Calculated properties

At the SevenNet-l3i5 (machine-learned potential) level, rhombohedral LaCuO3 shows a volume of 12 Å³/atom. In the lab, it shows a volume of 11.54 Å³/atom (diffraction).
According to r2SCAN meta-GGA, VN (P63/mmc) (biaxially strained by -3% in the (0001) plane, cell otherwise fixed) (remark: without LO-TO splitting) has a top optical phonon of 656 cm-1.
According to PET-OMAD-S (machine-learned potential), LaAlP2 (P3m1) has an energy of formation of -0.6 eV/atom.
According to revPBE, Mn6PbGe (P4/mmm) (remark: not the ground state) has a density of states within about 0.2 eV of the Fermi level of 0.945 states/eV per atom, a spin polarisation near the Fermi level of -29.31 % and a largest spin moment on one atom of 2.368 μB.